1. AcAlO$_{3}$ (Pm$\bar{3}$m): r2SCAN meta-GGA calculated band gap 4.73 eV
2. Cu2BeGeS4 (I-4): r²SCANh calculated band gap 2.09 eV
3. hexagonal GdInO$_{3}$: HSE06 hybrid DFT calculated band gap 3.47 eV
4. Ag$_{16}$Hg$_{7}$FeSn$_{8}$Se$_{32}$ (Cm): HSE06 hybrid DFT calculated band gap 0.50 eV
5. Be$_{16}$Ge$_{15}$SbAs$_{32}$ (P$\bar{4}$): r²SCANh calculated band gap 0.00 eV
6. Y3InO6 (Ibca): r²SCAN+rVV10 calculated band gap 3.37 eV [experiment: Y1.5In0.5O3 (alloy, Ia-3): band gap = 4.7 eV (film, UV-vis transmission)]
7. tetragonal SrHfO3 (I4/mcm): DD-RSH-CAM with spin-orbit coupling calculated band gap 7.00 eV [experiment: SrHfO3 (cubic perovskite, Pm-3m): band gap = 6.1 eV]
8. Pd6Ag3Sb (C2/m): r2SCAN meta-GGA calculated band gap 0.00 eV
9. yttrium aluminium monoclinic (Y$_{4}$Al$_{2}$O$_{9}$): DD-r²SCANH with spin-orbit coupling calculated band gap 7.45 eV
10. Co5Ga6 (Immm): r2SCAN meta-GGA calculated band gap 0.00 eV
11. magnesite (MgCO3) (R-3c): GW (G₀W₀@r²SCAN) calculated band gap 9.16 eV
12. HgMoO4 (C2/c): DD-RSH-CAM with spin-orbit coupling calculated band gap 4.45 eV
13. HfW$_{23}$N$_{48}$ (C222): HSE06 hybrid DFT calculated band gap 0.00 eV
14. In$_{2}$TeS (P$\bar{6}$m2): HSE06 hybrid DFT calculated band gap 0.66 eV
15. chalcopyrite MgGeP$_{2}$: DD-r²SCANH with spin-orbit coupling calculated band gap 2.28 eV [experiment: MgGeP2 (sphalerite, F-43m): band gap = 2.0 eV]
16. Sr$_{4}$UN$_{4}$ (C2/m): r²SCAN+rVV10 calculated band gap 0.00 eV
17. BaSrTa2O7 (Immm): G0W0 with spin-orbit coupling calculated band gap 4.22 eV
18. half-Heusler DyPtBi: r2SCAN meta-GGA (remark: 4f levels left out) calculated band gap 0.00 eV
19. Tb$_{2}$TeS$_{2}$ (Immm): HSE06 hybrid DFT (remark: 4f levels left out) calculated band gap 2.49 eV
20. Hf2Pt3Zn (P4mm): r2SCAN meta-GGA calculated band gap 0.00 eV
21. FeHf7Zr8O32 (I-42m): HSE06 hybrid DFT calculated band gap 1.96 eV
22. ScIn$_{3}$N$_{4}$ (Cm): DD-RSH-CAM with spin-orbit coupling calculated band gap 1.80 eV
23. CaTe$_{2}$O$_{5}$ (P2$_{1}$/c): HSE06 hybrid DFT calculated band gap 4.61 eV
24. Ca$_{2}$Sn$_{3}$O$_{8}$ (C2/m): TASK calculated band gap 4.43 eV